1. Ga2AuAgSe4 [C2]: GGA-PBEsol average volume per atom 24.4 A^3/atom
2. Li6PO5I [F-43m]: r²SCAN average volume per atom 11.4 A^3/atom
3. Cd5SSe4 [I4/m]: GGA-PBEsol average volume per atom 21.7 A^3/atom
4. Al2Cu2AgPt3 [Pmmm]: EAM (force field) (remark: doubtful: it relaxed to a cell whose proportions differ from the given one's by over 8%) average volume per atom 14.3 A^3/atom
5. MnSTe [F-43m]: PET-OMat-S (machine-learned potential) average volume per atom 19.4 A^3/atom
6. Mg3Hg3Se4Te2 [P3m1], at 2 GPa: r²SCAN average volume per atom 28.9 A^3/atom
7. Ga3Cu4MgCa2 [P-4m2]: r²SCAN average volume per atom 18.1 A^3/atom
8. Pd9Fe7 [I4/mmm]: GGA-PBEsol (remark: not the ground state) average volume per atom 13.4 A^3/atom
9. PtRhMo2 [Cmmm]: MACE-MPA-0 (machine-learned potential) average volume per atom 15.1 A^3/atom
10. anatase-type tin(IV) oxide: PET-OMAD-S+D3(BJ) (machine-learned potential) average volume per atom 13.5 A^3/atom [observed: SnO2 (P42/mnm): volume = 11.97 Å³/atom (diffraction)]
11. SnCdCu2Te4 [I-42m]: SOGGA average volume per atom 29.1 A^3/atom
12. C20H10Br8O4 [P-1]: LDA average volume per atom 13.2 A^3/atom